DFT results

1. tetragonal Al<sub>3</sub>CuPt<sub>4</sub> (#123): r²SCAN DOS within ~0.2 eV of E<sub>F</sub> 0.249 states/eV per atom
2. trigonal C<sub>4</sub>MoSi<sub>2</sub>Ti (#156), external pressure of 12 GPa: vdW-DF2 DOS within ~0.2 eV of E<sub>F</sub> 0.243 states/eV per atom
3. hexagonal Nb<sub>2</sub>Si (#194): rSCAN DOS within ~0.2 eV of E<sub>F</sub> 0.817 states/eV per atom
4. hexagonal CuGe<sub>2</sub>La<sub>2</sub>Pd (#187), uniaxial [1-100] strain of +1.6%: MS-PBEl DOS within ~0.2 eV of E<sub>F</sub> 0.576 states/eV per atom
5. Sc2LiGa3 (P3m1): r²SCAN DOS within ~0.2 eV of E<sub>F</sub> 0.236 states/eV per atom
6. PtTe5 (P2/m): rMS-RPBEl DOS within ~0.2 eV of E<sub>F</sub> 0.273 states/eV per atom
7. hexagonal AgInZr (#194), at the lattice parameters of MgZrAg: r²SCAN DOS within ~0.2 eV of E<sub>F</sub> 0.667 states/eV per atom, directionally averaged bare plasma frequency 4.739 eV, bare in-plane plasma frequency ω<sub>p</sub>,ab 2.741 eV, c-axis unscreened plasma energy 7.234 eV, direction-averaged ρλ 11.61 10⁻¹⁶ Ω m², resistivity–mean free path product in the basal plane 30.68 10⁻¹⁶ Ω m²
8. hexagonal Cd<sub>4</sub>PdSr (#187): HISS+SOC DOS within ~0.2 eV of E<sub>F</sub> 0.423 states/eV per atom
9. tetragonal Co<sub>2</sub>EuGe<sub>2</sub> (#139): HSEsol DOS within ~0.2 eV of E<sub>F</sub> 0.266 states/eV per atom, spin polarisation near the Fermi level 20.51 %, max. atomic spin moment m<sub>s</sub> 6.912 μB
10. CaMn2Bi2 (I4/mmm), at 0.5 GPa: SOGGA DOS within ~0.2 eV of E<sub>F</sub> 0.305 states/eV per atom, max. atomic spin moment m<sub>s</sub> 3.553 μB; vs experimental value: CaMn2Bi2 (trigonal CaAl2Si2-type, P-3m1) at ambient pressure: ordered moment 3.85 μB (for Mn, neutron diffraction)
11. tetragonal BaCdIn<sub>3</sub> (#107): WC DOS within ~0.2 eV of E<sub>F</sub> 0.394 states/eV per atom
12. Zr2SnAsTe2 (P-4m2): vdW-DF-cx DOS within ~0.2 eV of E<sub>F</sub> 0.377 states/eV per atom
13. tetragonal MoPd<sub>6</sub>Zn (#123): HSE DOS within ~0.2 eV of E<sub>F</sub> 0.232 states/eV per atom, isotropic shear modulus μ (Hill approximation) 85.34 GPa, modulus of elasticity (Hill average) 222.3 GPa, elastic stiffness constant C<sub>11</sub> 277.0 GPa, elastic stiffness constant C<sub>12</sub> 152.3 GPa, elastic stiffness constant C<sub>13</sub> 144.0 GPa
14. cubic C<sub>3</sub>NTi<sub>4</sub> (#221): rev-vdW-DF2 DOS within ~0.2 eV of E<sub>F</sub> 0.227 states/eV per atom
15. bct elemental tin (#139): vdW-DF3-opt1 DOS within ~0.2 eV of E<sub>F</sub> 0.548 states/eV per atom, average Fermi velocity 14.68 10⁵ m/s
16. rhombohedral Br<sub>6</sub>CrCu<sub>2</sub> (#148): r²SCAN+rVV10 DOS within ~0.2 eV of E<sub>F</sub> 0.757 states/eV per atom, spin polarisation near the Fermi level -98.83 %, max. atomic spin moment m<sub>s</sub> 2.939 μB
17. orthorhombic HfNSc<sub>2</sub> (#71), -2.4% (001) biaxial strain: LDA DOS within ~0.2 eV of E<sub>F</sub> 0.805 states/eV per atom, average Fermi velocity 2.896 10⁵ m/s
18. orthorhombic C<sub>3</sub>HfTaW (#44): HSE DOS within ~0.2 eV of E<sub>F</sub> 0.276 states/eV per atom
19. tetragonal CuLa<sub>2</sub>NPt (#123): r²SCAN DOS within ~0.2 eV of E<sub>F</sub> 0.588 states/eV per atom
20. rhombohedral Au<sub>2</sub>Zn<sub>3</sub> (#166): vdW-DF-C09 DOS within ~0.2 eV of E<sub>F</sub> 0.205 states/eV per atom
21. rhombohedral CdHg<sub>2</sub>Mn<sub>2</sub>O<sub>5</sub> (#160), at the lattice parameters of CdHg<sub>2</sub>Zn<sub>2</sub>O<sub>5</sub>: r²SCAN DOS within ~0.2 eV of E<sub>F</sub> 0.182 states/eV per atom, spin polarisation near the Fermi level 56.91 %, max. atomic spin moment m<sub>s</sub> 3.962 μB
22. ZrAl3-type InPd<sub>3</sub> (#139), +2% (100) biaxial strain, out-of-plane dimension fixed: r²SCAN (remark: doubtful: the average over energy may be far from the value at the Fermi level itself, and can even change the other way) DOS within ~0.2 eV of E<sub>F</sub> 0.317 states/eV per atom
23. monoclinic Te<sub>4</sub>TiZr (#10), shear strain of +1.8% between the [010] and [100] directions: vdW-DF3-opt1 (remark: doubtful) DOS within ~0.2 eV of E<sub>F</sub> 0.357 states/eV per atom
24. ZnScZr2 (P4mm), on the lattice of MgScZr2: LAK DOS within ~0.2 eV of E<sub>F</sub> 1.042 states/eV per atom, average Fermi velocity 2.114 10⁵ m/s